Simulation summary

With HSE06, we obtain for the (110) surface of VGaO3 [Cmcm] (9.0 Å film) (remark: not the ground state) a largest local spin magnetic moment μ_spin of 1.678 Bohr magnetons.
Calculations on the (11-20) surface of LiHoSe2 [R-3m] (4.0 Å film) with PBEsol yield a largest local spin magnetic moment μ_spin of 3.778 Bohr magnetons.
In experiments on CrSiTe3 (R-3), the ordered moment is 2.86 μB (layered rhombohedral, single crystal, for Cr, 2 K, dc magnetization). With HSE06, we obtain for CrSiTe3 [R-3] a largest local spin magnetic moment μ_spin of 3.441 Bohr magnetons.
With r2SCAN, we obtain for a (100) slab of LuVO3 perovskite (5.5 Å film) (remark: doubtful: the result may have an error that comes from the set-up or the analysis) a largest local spin magnetic moment μ_spin of 1.519 Bohr magnetons.
Calculations on a (110) slab of In2V2O7 [C2/m] (5.1 Å film) with PBEsol yield a largest local spin magnetic moment μ_spin of 0.000 Bohr magnetons.
Calculations on CuAl2O4 [I41/amd] with HSEsol yield a largest local spin magnetic moment μ_spin of 0.812 Bohr magnetons.
Calculations on a (100) slab of CeCuOTe [P4/nmm] (4.0 Å film) with HSE06 yield a largest local spin magnetic moment μ_spin of 0.920 Bohr magnetons.
With LDA, we obtain for a (110) slab of YZrCo2 [P4/mmm] (6.8 Å film) (remark: doubtful) a largest local spin magnetic moment μ_spin of 0.000 Bohr magnetons.
With HSE03, we obtain for substitutional vanadium on the tantalum site in TaPt2Se6 [P-3m1] (1 in 4) a largest local spin magnetic moment μ_spin of 2.442 Bohr magnetons.
Calculations on a (101) slab of Li4IrO4 [I4/m] (9.8 Å film) with r2SCAN+D3(BJ)-ATM (remark: not the ground state) yield a largest local spin magnetic moment μ_spin of 1.461 Bohr magnetons.
With HSE06, we obtain for Sr4MnSnO8 [P4/mmm] (remark: not the ground state) a largest local spin magnetic moment μ_spin of 2.740 Bohr magnetons.
Calculations on Te_Mn^{×} in a sheet of TaMnTe2 (32-atom cell) with HSEsol yield a largest local spin magnetic moment μ_spin of 3.249 Bohr magnetons.
With HISS, we obtain for NiGeO3 [R-3] a largest local spin magnetic moment μ_spin of 1.772 Bohr magnetons.
Calculations on Cs2KMoF6 [Fm-3m] with PBEsol yield a largest local spin magnetic moment μ_spin of 1.891 Bohr magnetons.
Calculations on Sc5RhIn4 [P4/mmm] with MGGAC yield a largest local spin magnetic moment μ_spin of 0.001 Bohr magnetons.
With HSE06, we obtain for a free-standing 2D crystal of NiTa2F12 [P-1] (1 layer) a largest local spin magnetic moment μ_spin of 1.811 Bohr magnetons.
With HSE06, we obtain for Mn2ZrWO8 [Cmmm] (remark: not the ground state) a largest local spin magnetic moment μ_spin of 3.529 Bohr magnetons.
Calculations on a (101) slab of GdFe2B2 [I4/mmm] (10.0 Å film) with r2SCAN yield a largest local spin magnetic moment μ_spin of 6.969 Bohr magnetons.
Calculations on TlCoBiCl6 [P312] with r2SCAN yield a largest local spin magnetic moment μ_spin of 2.649 Bohr magnetons.
Calculations on a (110) slab of Cs2AgFeCl6 double perovskite (7.1 Å film) with r2SCAN+rVV10 (remark: not the ground state) yield a largest local spin magnetic moment μ_spin of 3.983 Bohr magnetons.
With r2SCAN+rVV10, we obtain for CoIn2O4 [Fd-3m] a largest local spin magnetic moment μ_spin of 2.590 Bohr magnetons.
With LDA+U, we obtain for ScZnCrO4 [Imma] a largest local spin magnetic moment μ_spin of 2.862 Bohr magnetons.
Calculations on Ba2RuAlO6 [R-3m] with r2SCAN (remark: not the ground state) yield a largest local spin magnetic moment μ_spin of 1.710 Bohr magnetons.
With SOGGA, we obtain for Va_Ti^{×} in TiPbO4 [I41md] (24-atom cell) a largest local spin magnetic moment μ_spin of 0.474 Bohr magnetons.
Calculations on P_O (6-fold site) in A-type Y2O3 [P-3m1] (1 in 18) with r2SCAN+D3(BJ) (remark: doubtful: differences from other cells or methods may come from unequal k-meshes, smearings or other settings) yield a largest local spin magnetic moment μ_spin of 0.579 Bohr magnetons.
With PBEsol, we obtain for a (100) slab of CsGdTe4 [P4/nbm] (13.5 Å film) a largest local spin magnetic moment μ_spin of 6.986 Bohr magnetons.
With r2SCAN+rVV10, we obtain for hexagonal perovskite NaBa3Ru2O9 (remark: not the ground state) a largest local spin magnetic moment μ_spin of 1.358 Bohr magnetons.
Calculations on a free-standing 2D crystal of VP2S6 [R3] (2 layers) with r2SCAN+rVV10 yield a largest local spin magnetic moment μ_spin of 1.364 Bohr magnetons.
With r2SCAN, we obtain for CsReF6 [R-3] a largest local spin magnetic moment μ_spin of 1.143 Bohr magnetons.
With PBEsol, we obtain for the (11-20) surface of RbIrPoO6 [P312] (5.5 Å film) a largest local spin magnetic moment μ_spin of 0.064 Bohr magnetons.
In the lab, V5S8 (C2/m) shows an ordered moment of 1.5 μB (for V, neutron diffraction). Calculations on V5S8 [C2/m] with HISS yield a largest local spin magnetic moment μ_spin of 1.946 Bohr magnetons.
Calculations on MoPO5 [P4/n] with rSCAN yield a largest local spin magnetic moment μ_spin of 0.400 Bohr magnetons.